DFT results

| formula | symmetry | system | functional | remark | result | measured |
|---|---|---|---|---|---|---|
| LiVNCl | P6̄m2, no. 187 | - | LDA | doubtful: it includes the strain energy of another functional's geometry | formation energy -1.3 eV/atom | - |
| strontium titanate | P4/mbm, no. 127 | - | LDA | - | theoretical band gap 1.7 eV | SrTiO3 (perovskite, Pm-3m): band gap = 3.25 eV (indirect) |
| HfTaPd₂Si₄ | Pm, no. 6 | - | r2SCAN | - | density of states within about 0.2 eV of the Fermi level 0.287 states/eV per atom | - |
| Pb₃Zn₃S₅Se | P3m1, no. 156 | on the lattice of Hg3Zn3S5Se | PBEsol | - | electron effective mass 0.50 m_e | - |
| anatase hafnium oxide | - | - | PBE | - | theoretical smallest direct gap 4.782 eV | HfO2 (phase not stated): smallest direct gap = 5.9 eV |
| WGe₂SiO₈ | Cmm2, no. 35 | - | PBEsol | - | volume 10 Å³/atom | - |
| Ta₅W₂C₇ | R3̄m, no. 166 | +2% uniaxial strain along [1-100] | PBE | - | density of states within about 0.4 eV of the Fermi level 0.369 states/eV per atom; energy relative to the unstrained cell 5.730 meV/atom; uniaxial stress, positive in tension 8.368 GPa | - |
| Zr₂Pd₃AlCl₂ | I4̄m2, no. 119 | at 0.5 GPa | PBE+D3(BJ) | - | density of states within about 0.2 eV of the Fermi level 0.533 states/eV per atom | - |
| Ge₂Sb₂SeTe₄ | Cm, no. 8 | - | PBEsol | - | formation energy -0.1 eV/atom | - |
| Pb₅SnS₃Se₃ | Cm, no. 8 | - | PBE | - | theoretical smallest direct gap 0.376 eV | - |
| GeSi₂O₆ | C222, no. 21 | at 3 GPa | r2SCAN+D3(BJ)-ATM | - | volume 14 Å³/atom | - |
| TaNb₃P₄ | C2, no. 5 | - | r2SCAN | - | shortest distance from Nb to its first shell of neighbours 2.533 Å; longest distance from Nb to its first shell of neighbours 2.544 Å | - |
| monoclinic NaOH | P21/m | +0.8% uniaxial strain along [001] | HSE06@PBE | - | theoretical band gap 4.6 eV | - |
| TiTaW₂Co₁₂ | Amm2, no. 38 | -1.5% biaxial strain in the (001) plane | PBEsol | - | volume 11 Å³/atom | - |
| WMoTe4 | P21/m | -2.4% biaxial strain in the (001) plane | rVV10 | - | volume 26 Å³/atom | - |
| Mg₂InGa₃O₈ | R3̄m, no. 166 | -1.6% biaxial strain in the (0001) plane | PBEsol | - | volume 11 Å³/atom | - |
| Ag₄Cl₃Br | P4/mmm, no. 123 | - | TPSS | - | theoretical smallest direct gap 0.402 eV | - |
| MgZn₃O₄ | P3m1, no. 156 | -2.4% biaxial strain in the (0001) plane | PBEsol | doubtful: the differences between the cells may be largely numerical noise or rounding | hole mass (harmonic mean over directions) 0.715 m_e | - |
| Ge₃HfNb₂O₉ | P4mm, no. 99 | - | PBE | - | density of states within about 0.4 eV of the Fermi level 0.244 states/eV per atom | - |
| L12 Pd₃Fe | - | - | r2SCAN | - | magnetic moment 1.1 μB/atom | saturation moment per atom = 1.1 μB (magnetic induction) |
| CaMgNH | I41md | - | PBE | doubtful | hole mass (harmonic mean over directions) 1.257 m_e | - |
| GdPt₂AgZn₂ | Imm2, no. 44 | - | PBE | - | longest distance from Zn to its first shell of neighbours 3.245 Å | - |
| Hf₂Al₃C₄ | P6₃/mmc, no. 194 | +3.6% shear strain between [0001] and [1-100] | PBEsol | - | theoretical band gap 0.0 eV | - |
| beta-bismuth monoiodide | - | +3.6% biaxial strain in the (100) plane, other dimensions held | LDA | - | energy relative to the unstrained cell 13.47 meV/atom; mean in-plane stress, positive in tension 1.399 GPa | - |